Q: What does HISS give for Al$_{2}$Co [P4/mmm]?
A: The calculated E$_{gap}$ is 0.00 eV.

Task: estimate the GGA-PBEsol result for Si$_{2}$Se$_{3}$S [C2].
Answer: orientationally averaged effective hole mass (harmonic average) 0.889 m0, arithmetic mean of the Voigt and Reuss shear moduli 16.14 GPa, Young's modulus (Voigt–Reuss–Hill average) 39.40 GPa, max. Γ phonon freq. (computed cell) 498.5 cm-1, energy relative to the composition-weighted average of SiS$_{2}$ and SiSe$_{2}$ in their I$\bar{4}$2d forms 4.594 meV per atom and Poisson's ratio (Voigt–Reuss–Hill average) 0.221

Task: estimate the SevenNet-l3i5 (machine-learned potential) result for BaLaAl$_{2}$O$_{6}$ [Fm$\bar{3}$m] (remark: without LO-TO splitting).
Answer: highest phonon wavenumber at q = 0 (without LO–TO splitting) 690 cm-1

Q: What does MACE-MPA-0 (machine-learned potential) give for ScAuO$_{3}$ [Cmmm]?
A: The arithmetic mean of the Voigt and Reuss shear moduli is 46.00 GPa, the Young's modulus (Voigt–Reuss–Hill average) is 122.6 GPa, the Poisson's ratio (Voigt–Reuss–Hill average) is 0.333, the longitudinal sound velocity v$_{l}$ (polycrystalline) is 5.078 km/s, the polycrystalline shear wave velocity is 2.541 km/s and the Debye temperature (elastic) is 356.3 K.

Task: estimate the r²SCAN result for MnIr$_{2}$ [Cmmm] (+3.6% [010] uniaxial strain).
Answer: softest optical mode frequency at q = 0 (negative if unstable) 97.22 cm-1

Task: estimate the optB86b-vdW result for K$_{2}$AuBr$_{2}$Cl$_{2}$ [Cmmm].
Answer: DOS within ~0.2 eV of E$_{F}$ 0.435 states/eV per atom

Q: What does PET-MAD-S 1.6 (machine-learned potential) give for CdZn$_{3}$Se$_{3}$Te [R3m]?
A: The average volume per atom is 25.6 Å3/atom.

Task: estimate the GGA-PBEsol result for CoNi3Mn2 [P2/m] (remark: not the ground state).
Answer: bulk modulus B 176 GPa

Task: estimate the r²SCAN result for HfThCl$_{8}$ [I$\bar{4}$m2] (remark: doubtful: the cell and its end members may not have kept one structure).
Answer: energy relative to the composition-weighted average of ThCl$_{4}$ and HfCl$_{4}$ in their I41/amd forms 19.06 meV per atom

Q: What does r²SCAN give for NaInW2O8 [P-3m1]?
A: The orientationally averaged effective hole mass (harmonic average) is 2.700 m0.

Q: What does GGA-PBEsol give for shcherbinaite (V$_{2}$O$_{5}$) (+0.75% shear deformation between [010] and [100])?
A: The static k value is 17.3.
In experiments on unstrained V2O5 (Pmmn), the static permittivity is 13.84.

Task: estimate the rSCAN result for W2TaSi2C5 [P3m1].
Answer: DOS within ~0.2 eV of E$_{F}$ 0.280 states/eV per atom

Q: What does HSE give for MnRh$_{2}$In [R$\bar{3}$m]?
A: The DOS within ~0.4 eV of E$_{F}$ is 0.325 states/eV per atom and the max. atomic spin moment m$_{s}$ is 4.401 Bohr magnetons.

Task: estimate the LDA+U result for BeMn$_{3}$O$_{6}$ [R3].
Answer: calculated E$_{gap}$ 1.61 eV

Q: What does r2SCAN+D3(BJ)-ATM give for BaMgAu$_{2}$V$_{2}$O$_{8}$ [P$\bar{3}$]?
A: The orientationally averaged effective hole mass (harmonic average) is 1.415 m0.

Task: estimate the WC result for SrNiSi$_{2}$ [R3m].
Answer: average volume per atom 19.1 Å3/atom

Task: estimate the GGA-PBEsol result for Ti$_{4}$ZnInO$_{2}$ [P$\bar{6}$m2] (+2.4% biaxial strain parallel to (10$\bar{1}$0), zero out-of-plane strain).
Answer: softest optical mode frequency at q = 0 (negative if unstable) 67.23 cm-1

Task: estimate the Stillinger-Weber (force field) result for HgTe [P4$_{2}$/mnm] ((001) in-plane biaxial strain of +1%).
Answer: average volume per atom 36.7 Å3/atom
When unstrained HgTe (F-43m) is measured, the volume is 33.85 Å³/atom (diffraction).

Task: estimate the GGA-PBEsol result for CsRb$_{2}$Bi [Fm$\bar{3}$m].
Answer: calculated E$_{gap}$ 0.32 eV

Q: What does HSE give for TlCdRhCl$_{6}$ [P312] (+1% biaxial strain parallel to (10$\bar{1}$0), zero out-of-plane strain)?
A: The calculated minimum direct energy gap is 3.426 eV, the strain energy is 0.749 meV per atom and the ⟨σ$_{∥}$⟩ (tension positive) is 0.395 GPa.

Q: What does GGA-PBEsol give for MgCa$_{2}$F$_{6}$ [P$\bar{3}$1m] (remark: doubtful: two programs disagree under PBEsol)?
A: The double refraction (n$_{e}$ − n$_{o}$) is -0.045.

Task: estimate the r²SCAN result for hafnon (HfSiO$_{4}$).
Answer: average volume per atom 10.7 Å3/atom
As measured, HfSiO4 (I41/amd) has a volume of 10.73 Å³/atom (diffraction).

Task: estimate the vdW-DF2 result for Co$_{2}$AlGe$_{2}$ [P$\bar{3}$m1].
Answer: softest optical mode frequency at q = 0 (negative if unstable) 114.7 cm-1

Task: estimate the r²SCAN result for Sr$_{2}$Al$_{2}$O$_{5}$ [C2/m].
Answer: calculated E$_{gap}$ 4.74 eV